| compound | symmetry | case | functional | average volume per atom [Å^3/atom] | experimental value |
|---|---|---|---|---|---|
| O6 Ti2 Zr1 | C2 | - | SevenNet-0 (machine-learned potential) | 20.8 | - |
| KLaTi2O6 | P4/mmm | - | PBEsol | 11.9 | - |
| TaSnSe4 | P-3m1 | +1.5% biaxial strain in the (0001) plane | PBE+D3(BJ) | 23.8 | - |
| Al1 N6 Sc5 | P-3m1 | - | r²SCAN | 10.9 | - |
| K1 S3 Ta1 | Pm-3m | - | PBEsol | 22.3 | - |
| Fe3 Ga1 Ge1 Mn3 | P4mm | +0.75% biaxial strain in the (001) plane | MACE-MPA-0 (machine-learned potential) | 12.5 | - |
| bct Sn | I4/mmm | - | GFN1-xTB (tight binding) | 19.8 | volume = 29.51 Å³/atom (diffraction) |
| Nb1 O4 Y1 | P2$_{1}$/c | -1.2% biaxial strain in the (001) plane | MACE-MPA-0 (machine-learned potential) | 13.4 | unstrained Nb1 O4 Y1 (C2/c): volume = 12.36 Å³/atom (diffraction) |
| ordered MoS$_{0.25}$Se$_{1.25}$Te$_{0.5}$ | Pm | -1.5% uniaxial strain along [010] | PBE+D3(BJ) | 20.2 | - |
| CdI2-type MgI$_{2}$ | - | +1.6% biaxial strain in the (0001) plane | r2SCAN+D3(BJ) | 35.2 | unstrained MgI2 (P-3m1): volume = 34.18 Å³/atom (150 K, diffraction) |
| Sc2Y3AlN6 | P2/m | - | SevenNet-l3i5 (machine-learned potential) | 12.7 | - |
| Ga1 N3 Sc1 Y1 | Imm2 | - | PBEsol | 11.8 | - |
| Lu1 O7 Si2 Y1 | C2 | - | r²SCAN | 12.8 | - |
| ordered Si$_{0.25}$Ge$_{0.75}$O$_{2}$ | C2 | -0.8% biaxial strain in the (010) plane | PET-MAD-S 1.6 (machine-learned potential) | 14.4 | - |
| Cd1 O4 Sc2 | R3m | - | PBEsol | 13.3 | - |
| Ag3 Au2 Cu1 Sn2 | Amm2 | - | PBEsol | 17.6 | - |